Calculated properties

Ga<sub>2</sub>TeSe in #156, ε<sub>biax</sub> = +1.6% in the (0001) plane, all other strains zero
functional: HSE06@PBE
computed lowest direct band-gap energy E<sub>dir</sub>: 0.672 eV
experimental value: GaTe0.5Se0.5 (alloy, monoclinic, C2/m): band gap 1.8 eV (nanostructure, photoluminescence)